We ran DFT (r2SCAN) on AgS4Y6 in Cmcm, #63 and found that its atomic volume is 23.2 Å³ per atom.
When Sc3Zn8Zr in P3m1, #156 is calculated with DFT (r2SCAN), the atomic volume is 16.6 Å³ per atom.
We ran r2SCAN+rVV10 on C12H13BF2O4 in P-1, #2 and found that its atomic volume is 9.0 Å³ per atom.
When Fr2CuF6 in I4/mmm is calculated with DFT (r2SCAN), the atomic volume is 21.1 Å³ per atom.
When Ga4HgMnSe8 in C2, #5 is calculated with r2SCAN+rVV10, the atomic volume is 25.1 Å³ per atom.
We ran DFT (r2SCAN) on Zr2Ti4C3As3 in C2/c and found that its atomic volume is 14.3 Å³ per atom.
When Cr5Ir in P4/mmm is calculated with DFT (r2SCAN), the atomic volume is 13.2 Å³ per atom.
When CeF2S2Y in P4mm, #99 is calculated with DFT (r2SCAN), the atomic volume is 17.4 Å³ per atom.
When HN3Th2 in P3m1, #156 is calculated with DFT (r2SCAN), the atomic volume is 14.3 Å³ per atom.
We ran DFT (r2SCAN) on Mn2PdRh9 in P4/mmm, #123 and found that its atomic volume is 13.8 Å³ per atom.
When La2Rh3IrGa4 in P-4m2 is calculated with DFT (r2SCAN), the atomic volume is 18.8 Å³ per atom.
We ran r2SCAN+rVV10 on Cs2MgTe2 in Ibam, #72 and found that its atomic volume is 44.2 Å³ per atom.
When Pt3SiY in I4mm, #107 is calculated with DFT (r2SCAN), the atomic volume is 17.6 Å³ per atom.
We ran DFT (r2SCAN) on In3Pd12Pt in P4/mmm, #123 and found that its atomic volume is 15.7 Å³ per atom.
As measured, C8H4N8Tl2 (C2/c) has a volume of 12.35 Å³/atom (100 K, diffraction). When C8H4N8Tl2 in C2/c, #15 is calculated with r2SCAN+rVV10, the atomic volume is 12.0 Å³ per atom.
When AuCTi3 in P21/m, #11 is calculated with DFT (r2SCAN), the atomic volume is 14.7 Å³ per atom.